First-principles data

| Formula | Symmetry | Case | Functional | Remark | Result | observed |
|---|---|---|---|---|---|---|
| orthorhombic SrHfO$_{3}$ | Cmcm | - | HSE | - | computed smallest direct gap 4.836 eV | SrHfO3 (Pnma): band gap = 6.1 eV (film, spectroscopic ellipsometry) |
| fluorite-type PtSn$_{2}$ | - | ε$_{biax}$ = -2.4% in the (110) plane | HSE | - | computed electronic band gap 0.00 eV | - |
| rhombohedral Ga$_{3}$Al$_{2}$PSb$_{4}$ | R3m | - | PET-OMAD-S (machine-learned potential) | without LO-TO splitting | top zone-centre optical mode 339 cm-1 | - |
| tetragonal LaTaN$_{2}$Te | P4mm | - | SCAN+rVV10 | - | E$_{form}$ -1.39 eV/atom | - |
| tetragonal Cr$_{4}$In | I4/m | - | MACE-MPA-0 (machine-learned potential) | - | bulk elastic modulus 132 GPa | - |
| tetragonal V$_{2}$Mo | I4/mmm | - | PET-OMAD-S (machine-learned potential) | - | atomic volume 13.7 A^3/atom | - |
| orthorhombic VIr$_{5}$ | Cmmm | - | LAK | - | DOS within ~0.4 eV of E$_{F}$ 0.665 states/eV per atom | - |
| trigonal AcScTeO$_{6}$ | P312 | [0001] axis strained uniaxially by +1% | r2SCANh | - | atomic volume 14.7 A^3/atom | - |
| tetragonal Mg$_{2}$CuGaS$_{4}$ | I-42m | - | BEEF-vdW | - | atomic volume 21.3 A^3/atom | - |
| monoclinic Mg$_{2}$Hf$_{2}$As$_{3}$P | Pm | - | HSE | - | E$_{form}$ -0.94 eV/atom | - |
| monoclinic TiTa$_{2}$C$_{3}$ | C2/m | - | HSE12 | - | atomic volume 10.6 A^3/atom | - |
| trigonal Zn$_{2}$MnI$_{6}$ | P-31m | - | HSE06+BSE | - | ground-state direct-exciton binding energy 0.586 eV; refractive index at 589 nm including excitonic effects 2.472 | - |
| tetragonal Li$_{2}$GaF$_{5}$ | P4/mmm | - | HSE | - | E$_{form}$ -2.62 eV/atom | - |
| cubic SrMgIn$_{2}$ | Fm-3m | - | GGA-PBEsol | - | speed of sound (longitudinal, polycrystalline) 3.250 km s⁻¹; shear sound speed (polycrystalline) 1.648 km s⁻¹; Θ$_{D}$ (elastic) 184.2 K | - |
| monoclinic SrAsH | P2$_{1}$/m | - | GGA-PBEsol | - | atomic volume 21.4 A^3/atom | - |
| Na3In2GaO6 | P-31m | -2% uniaxial strain along [0001] | HSE | - | computed electronic band gap 3.91 eV | - |